How well do first-principles methods describe C12H16CoN6O2S2 (P-1)?

Volume
- calculated, r²SCAN+rVV10: 10.34 Å³/atom
- lab: 11.09 Å³/atom (293 K, diffraction)